Calculated properties

According to DFT-HSE06, V2BeO6 (space group P-1) has a computed least direct gap of 4.27 eV.
According to r2SCAN+U, MnCrO3 (space group Ibca) has a density of 4.99 g/cm³ and an energy above competing phases of 24 meV/atom.
According to DFT-r2SCAN, InNi2Lu2 (space group Cmmm) has a shear modulus of 44 GPa and a Young's modulus of 113 GPa.
At the r2SCAN+U level, MnTl2F6 (space group P42/mmc) shows a density of 6.13 g/cm³.
At the r2SCAN+U level, layered CoLiO2 (spin polarization neglected) shows a computed least direct gap of 2.94 eV.
At the DFT-r2SCAN level, Ni4KSe3 (space group P4/mmm) shows a magnetic moment of 0.04 μB/atom.
According to DFT-r2SCAN, LiSiBO4 (space group P1) has a volume of 9.4 Å³/atom. In experiments on LiSiBO4 (I-4), the volume is 9.29 Å³/atom (diffraction).
According to DFT-PBE, BeScB (space group P-62m) has a density of 3.16 g/cm³, an energy above competing phases of 165 meV/atom, a cohesive energy of 5.03 eV/atom and a states at Fermi level of 0.06 per eV per atom.
According to DFT-r2SCAN, Mo3VSi8 (space group P4/mmm) has a formation energy of -0.45 eV/atom.
At the DFT-r2SCAN level, CaKAs (space group P63/mmc) shows a volume of 27.0 Å³/atom.
According to DFT-HSE06, Mg4P2Te (space group R-3m) has a formation energy of -0.81 eV/atom.
According to DFT-HSE06, MgIn2Te4 (space group I-42m) has a computed band gap of 1.53 eV.